We ran r²SCAN+rVV10 on the (010) surface of Ni2AlP in P21/c (10.9 Å film) and found that its calculated Eg is 0.00 eV.
We ran HSE06 on In3Y3Se2S4 in P1 and found that its calculated Eg is 1.24 eV.
When LiNa2PSe4 in I-4 is calculated with PBEsol+D3(BJ), the calculated Eg is 1.45 eV.
We ran HSE06+D3(BJ) on a sheet of WReSSe3 in Pmn21 (1 layer) and found that its calculated Eg is 0.00 eV.
When Al4PdIr2La(10-10) surface in R-3m (4.9 Å thick film) is calculated with HISS, the calculated Eg is 0.00 eV.
We ran LDA+SOC on chalcopyrite ZnSiP2 in I-42d and found that its calculated Eg is 1.16 eV. When ZnSiP2 (I-42d) is measured, the band gap is 2.1 eV (chalcopyrite, earlier experiments on single crystals).
We ran HSE06 on Zn2Cd3SeTe4 in I-4m2 and found that its calculated Eg is 1.58 eV.
When scandium sesquiselenide(010) surface in Fddd (5.4 Å thick film) is calculated with r²SCAN, the calculated Eg is 1.73 eV. When bulk Sc2Se3 (Fddd) is measured, the band gap is 2.13 eV.
We ran HSE06 on GaInSc3N5 in Imm2 and found that its calculated Eg is 2.14 eV.
We ran PBEsol+DMFT on Fe9Zr2Hf in R-3m and found that its calculated Eg is 0.00 eV.
We ran r²SCAN on the (100) surface of KNaGdTaO5 in P4/nmm (8.5 Å film) and found that its calculated Eg is 3.23 eV.
We ran PBEsol on Al2InScN4(010) surface in C2/m (6.1 Å thick film) and found that its calculated Eg is 0.59 eV.
We ran r²SCAN on the (100) surface of CrIr2Rh in I4/mmm (7.5 Å film) and found that its calculated Eg is 0.00 eV.
When a (101)-oriented slab of BiLu2O2 (around 7 Å in thickness, indices relative to the ordered structure's axes) is calculated with PBEsol, the calculated Eg is 0.00 eV.
When ZnLiNaSe2(010) surface in C2/m (8.1 Å thick film) is calculated with r²SCAN, the calculated Eg is 2.34 eV.
When Hg3BeTe4(100) surface in I-42m (12.6 Å thick film) is calculated with HSE06 (remark: doubtful: the cells may differ in a second way, such as a distortion that only some of them made, so their differences needn't come from the stated change), the calculated Eg is 1.58 eV.
We ran HISS+SOC on Cs2PoCl2Br4(101) surface in I4/mmm (6.3 Å thick film) and found that its calculated Eg is 2.92 eV.
We ran HSEsol on the (110) surface of HfZr4C4N in I4/mmm (4.6 Å film) and found that its calculated Eg is 0.00 eV.
When TlLaSeTe(11-20) surface in R3m (6.7 Å thick film) is calculated with GW (G₀W₀@r²SCAN), the calculated Eg is 2.57 eV.
When a (001)-oriented slab of ordered Mg2In2.5Ga0.5 (roughly 14 angstroms thick, using the ordered phase's crystallographic axes, outermost indium atoms replaced by mercury) is calculated with HSE06, the calculated Eg is 0.00 eV.
We ran HSE06 on a (001)-oriented slab of InTi (t_film ≈ 10 Å, surface ∥ parent {10-10}_hex) and found that its calculated Eg is 0.00 eV.
When K3ScF6 in C2/m is calculated with HSE06, the calculated Eg is 8.67 eV.
When SnPb4S5(110) surface in I4/m (13.1 Å thick film) is calculated with HISS, the calculated Eg is 1.88 eV. When bulk Pb0.8Sn0.2S (alloy, Pnma) is measured, the band gap is 1.22 eV (295 K, diffuse reflectance).
We ran vdW-DF-cx on Mg4Ca3(110) surface in I4/mmm (7.9 Å thick film) and found that its calculated Eg is 0.00 eV.
We ran HISS on Al4InP2As3(010) surface in Cm (4.0 Å thick film) and found that its calculated Eg is 2.98 eV.
We ran HISS on InMgCa(100) surface in P4/nmm (17.8 Å thick film) and found that its calculated Eg is 0.00 eV.
When Ag5Pt4(110) surface in I4/mmm (12.0 Å thick film) is calculated with HSE06, the calculated Eg is 0.00 eV.
We ran PBE0 on Zn4HgS4Te in Cm and found that its calculated Eg is 0.55 eV.
When AlB2PAs2(100) surface in Imm2 (7.0 Å thick film) is calculated with PBEsol, the calculated Eg is 0.52 eV.
We ran HSE12s on CoW4Ta5 in P4/mmm and found that its calculated Eg is 0.00 eV.
When NbCaO3(001) surface in Pnma (5.5 Å thick film) is calculated with HSE06, the calculated Eg is 0.00 eV.
When ScGa3N4 in P-43m is calculated with HSE06, the calculated Eg is 3.69 eV.